LaCrS3 [Pnma, No. 62] was studied in r²SCAN, where its calculated E_gap equals 0.36 eV. Within HSE12s, the Sn_{Sb} defect (site 1 of 3) in Ba2AgZn3Sb4 [P-4m2, No. 115] (25% Sn doping) is found to have a DOS within ~0.4 eV of EF of 0.190 states/eV per atom. The (100) surface of BaCrS2 [P4/nmm] (9.1 Å film) was studied in HSE06, where its ionisation energy equals 3.48 eV. Within BLYP, TaNb3O10 [Pm, No. 6] is found to have a ΔHf of -2.89 eV per atom. The As_{S} defect (site 6 of 6) in HfTiPtS6 [P3m1, No. 156] (1 of 24 replaced) was studied in HSE06+D3(BJ) (remark: doubtful), where its net spin magnetic moment per cell equals 0.000 Bohr magnetons and its max. atomic spin moment ms equals 0.000 Bohr magnetons. InAu2SbBi2 [Cm, No. 8] was studied in HSE06, where its atomic volume equals 27.0 A^3/atom. The O_{N} defect in Hf4BN2 [Cmcm, No. 63] (1 of 12 replaced) was studied in HSE06, where its substitutional energy equals -1.22 eV. Within PBEsol, the Va_{Cu}^{0} defect (5-fold site) in Ca2Cu3NiAs4 [P-4m2, No. 115] (30-atom supercell, referenced to the pure elements) is found to have a defect formation enthalpy ΔHf of 0.27 eV. The K_{Cs} defect (site 2 of 2) in Cs3As2Cl9 [P-3m1, No. 164] (16.7% K doping) was studied in HISS, where its calculated largest energy gap near the Fermi level equals 3.812 eV and its calculated HOMO-LUMO gap equals 3.812 eV. Within PET-OMat-S (machine-learned potential), SrMgZnCuSi2 [C2/m, No. 12] is found to have a ΔHf of -0.27 eV per atom. Within PET-OMAD-S (machine-learned potential), the (11-20) surface of ZnIn4P4S [R3m] (6.2 Å film) is found to have an E_surf of 0.67 J/m^2. hexagonal yttrium sesquioxide [P-3m1, No. 164] was studied in RS-DDH, where its calculated largest energy gap near the Fermi level equals 6.434 eV and its calculated HOMO-LUMO gap equals 6.434 eV. Experimentally, Y2O3 (bixbyite, Ia-3) has a band gap of 5.5 eV. Sc2FeSiGe [C2/m] was studied in HSE12s, where its atomic volume equals 16.3 A^3/atom. The (010) surface of CoNi5 [Cmmm] (10.4 Å film) was studied in optB88-vdW (remark: doubtful: it includes the strain energy of another functional's geometry), where its E_surf equals 2.70 J/m^2. Within DD-RSH-CAM, the Sn_{P} defect in RbAlPH [P63mc, No. 186] (1 of 18 replaced) is found to have a calculated largest energy gap near the Fermi level of 1.740 eV, a calculated HOMO-LUMO gap of 1.740 eV, a net spin magnetic moment per cell of 1 Bohr magnetons and a max. atomic spin moment ms of 0.243 Bohr magnetons. Within r2SCAN+SOC, the (100) surface of LaRhGa3 [I4mm, No. 107] (8.6 Å slab) is found to have an electron work function of 3.95 eV.